## Fe7Ni (Cmmm)
GGA-PBEsol results
lattice constant a: 5.600 Å
lattice constant b: 7.939 Å
lattice constant c: 3.964 Å
density: 8.472 g/cm³
mean distance to the nearest neighbour: 2.421 Å

## In5GaN6 (Pmm2), +4.5% biaxial strain in the (001) plane
GGA-PBE results
lattice constant a: 3.661 Å
lattice constant b: 11.03 Å
lattice constant c: 4.665 Å
density: 6.414 g/cm³
mean distance to the nearest neighbour: 2.135 Å
shortest distance from N to its first shell of neighbours: 1.996 Å

## GePbCSn (Pmm2)
GGA-PBE results
lattice constant a: 3.672 Å
lattice constant b: 4.254 Å
lattice constant c: 6.195 Å
density: 7.046 g/cm³
mean distance to the nearest neighbour: 2.386 Å

## monoclinic Zn13Fe (C2/m), (001) plane strained biaxially by +1%
GGA-PBE results
lattice constant a: 10.84 Å
lattice constant b: 7.693 Å
lattice constant c: 5.069 Å
density: 7.261 g/cm³
mean distance to the nearest neighbour: 2.577 Å
shortest distance from Zn to its first shell of neighbours: 2.534 Å
lab value: Zn13Fe (C2/m): a = 13.408, b = 7.605, c = 5.074 Å (X-ray diffraction, on the paper's own axes); unstrained Zn13Fe (monoclinic, C2/m): density 7.18 g/cm³

## trigonal Cs3Sb2Cl9 (P321)
GGA-PBE results
lattice constant a: 7.816 Å
lattice constant c: 9.489 Å
density: 3.180 g/cm³
mean distance to the nearest neighbour: 2.871 Å
shortest distance from Cs to its first shell of neighbours: 3.811 Å
longest distance from Cs to its first shell of neighbours: 4.005 Å
lab value: a = 7.633, c = 9.345 Å (diffraction)

## orthorhombic PbCsBr3 (Pnma), -1% axial strain in the [100] direction
r2SCAN meta-GGA results
lattice constant a: 9.750 Å
lattice constant b: 4.627 Å
lattice constant c: 16.99 Å
density: 5.024 g/cm³
mean distance to the nearest neighbour: 3.115 Å
shortest distance from Pb to its first shell of neighbours: 2.866 Å
lab value: PbCsBr3 (perovskite, Pnma): a = 5.874 Å (on the paper's own axes); unstrained PbCsBr3 (orthorhombic, Pnma): density 4.87 g/cm³ (300 K)

## monoclinic MoNbTa2C4 (C2/m), (100) plane strained biaxially by -0.75%
GGA-PBEsol results
lattice constant a: 10.40 Å
lattice constant b: 3.095 Å
lattice constant c: 5.383 Å
density: 11.65 g/cm³
mean distance to the nearest neighbour: 2.186 Å
shortest distance from Mo to its first shell of neighbours: 2.202 Å

## hexagonal InMo3Se3 (P63/m), (0001) plane strained biaxially by -3%
GGA-PBEsol results
lattice constant a: 8.482 Å
lattice constant c: 4.513 Å
density: 7.553 g/cm³
mean distance to the nearest neighbour: 2.666 Å
shortest distance from Mo to its first shell of neighbours: 2.576 Å
longest distance from Mo to its first shell of neighbours: 2.725 Å
lab value: unstrained InMo3Se3 (P63/m): a = 8.881 Å

## PdNiGe (P3m1), +1.6% biaxial strain in the (0001) plane
GGA-PBE results
lattice constant a: 4.133 Å
lattice constant c: 5.745 Å
density: 9.291 g/cm³
mean distance to the nearest neighbour: 2.456 Å
shortest distance from Pd to its first shell of neighbours: 2.444 Å
longest distance from Pd to its first shell of neighbours: 3.137 Å
lab value: unstrained PdNiGe (PbFCl type, P4/nmm): density 9.74 g/cm³ (X-ray density, X-ray diffraction)

## monoclinic AlScGaInO6 (Cm), (001) plane strained biaxially by -0.75%
GGA-PBE results
lattice constant a: 12.89 Å
lattice constant b: 3.176 Å
lattice constant c: 6.033 Å
density: 4.840 g/cm³
mean distance to the nearest neighbour: 1.879 Å
shortest distance from Sc to its first shell of neighbours: 2.041 Å

## cubic perovskite SnSrO3
r2SCAN meta-GGA results
lattice constant a: 4.067 Å
density: 6.278 g/cm³
mean distance to the nearest neighbour: 2.202 Å
shortest distance from Sn to another atom: 2.033 Å
lab value: SnSrO3 (orthorhombic, Pnma): density 6.56 g/cm³ (powder, X-ray density)

## monoclinic Ni2AuCoSi4 (Pm)
GGA-PBEsol results
lattice constant a: 5.237 Å
lattice constant b: 3.438 Å
lattice constant c: 5.689 Å
density: 7.873 g/cm³
mean distance to the nearest neighbour: 2.292 Å
β of the conventional cell: 90.66 °

## Pb3ZrTi2O9 (Pm)
GGA-PBEsol results
lattice constant a: 5.797 Å
lattice constant b: 3.960 Å
lattice constant c: 8.937 Å
density: 7.986 g/cm³
mean distance to the nearest neighbour: 2.019 Å
β of the conventional cell: 105.1 °

## ScAlO3 (C2/m), -1% uniaxial strain along [010]
GGA-PBE results
lattice constant a: 11.06 Å
lattice constant b: 2.993 Å
lattice constant c: 6.639 Å
density: 3.757 g/cm³
mean distance to the nearest neighbour: 1.925 Å
shortest distance from O to its first shell of neighbours: 1.810 Å
lab value: unstrained ScAlO3 (perovskite, Pnma): density 4.28 g/cm³

## monoclinic Ge2SiN4 (Pm)
DFT-LDA results
lattice constant a: 7.847 Å
lattice constant b: 3.005 Å
lattice constant c: 7.857 Å
density: 4.739 g/cm³
mean distance to the nearest neighbour: 1.773 Å
β of the conventional cell: 119.8 °

## orthorhombic Ag8S (Immm)
GGA-PBEsol results
lattice constant a: 5.885 Å
lattice constant b: 7.243 Å
lattice constant c: 7.779 Å
density: 8.965 g/cm³
mean distance to the nearest neighbour: 2.514 Å

## trigonal AlIn2AsP2 (P3m1), under an applied pressure of 2 GPa
GGA-PBEsol results
lattice constant a: 4.065 Å
lattice constant c: 10.00 Å
density: 4.564 g/cm³
mean distance to the nearest neighbour: 2.467 Å
mean distance from the P site to its 4 nearest neighbours: 2.484 Å

## tetragonal WCuBa2O6 (I4/mmm)
GGA-PBEsol results
lattice constant a: 5.740 Å
lattice constant c: 8.019 Å
density: 7.768 g/cm³
mean distance to the nearest neighbour: 2.131 Å

## orthorhombic Al2GaB2As5 (Imm2), -2% axial strain in the [100] direction
r2SCAN meta-GGA results
lattice constant a: 3.650 Å
lattice constant b: 3.736 Å
lattice constant c: 27.41 Å
density: 4.620 g/cm³
mean distance to the nearest neighbour: 2.274 Å
shortest distance from As to its first shell of neighbours: 2.155 Å

## cubic TiEuO3, under an applied pressure of 3 GPa
GGA-PBEsol results
lattice constant a: 3.860 Å
density: 7.158 g/cm³
mean distance to the nearest neighbour: 2.090 Å
shortest distance from Eu to its first shell of neighbours: 2.729 Å
longest distance from Eu to its first shell of neighbours: 2.729 Å
change in volume: -1.473 %
lab value: TiEuO3 (cubic perovskite, Pm-3m) at ambient pressure: a = 3.904 Å; TiEuO3 (perovskite type, Pm-3m) at ambient pressure: density 6.952 g/cm³ (X-ray cell volume)

## LiAgTa2O6 (R32)
GGA-PBEsol results
lattice constant a: 5.349 Å
lattice constant c: 13.79 Å
density: 8.350 g/cm³
mean distance to the nearest neighbour: 2.026 Å
shortest distance from Ag to its first shell of neighbours: 2.276 Å
longest distance from Ag to its first shell of neighbours: 2.276 Å

## orthorhombic VFeBa2O6 (Pmm2), (100) plane strained biaxially by -1.5%
GGA-PBEsol results
lattice constant a: 3.887 Å
lattice constant b: 7.923 Å
lattice constant c: 3.898 Å
density: 6.604 g/cm³
mean distance to the nearest neighbour: 2.040 Å
shortest distance from V to its first shell of neighbours: 1.749 Å

## V2O5 (I4/mmm), at 5 GPa
GGA-PBE results
lattice constant a: 4.950 Å
lattice constant c: 8.586 Å
density: 2.872 g/cm³
mean distance to the nearest neighbour: 1.771 Å
shortest distance from V to another atom: 1.734 Å
lab value: V2O5 (Pmmn) at ambient pressure: density 3.357 g/cm³

## orthorhombic BiZn (Pbca), (001) plane strained biaxially by +3%
GGA-PBEsol results
lattice constant a: 6.570 Å
lattice constant b: 8.185 Å
lattice constant c: 8.049 Å
density: 8.421 g/cm³
mean distance to the nearest neighbour: 2.706 Å
shortest distance from Bi to its first shell of neighbours: 2.755 Å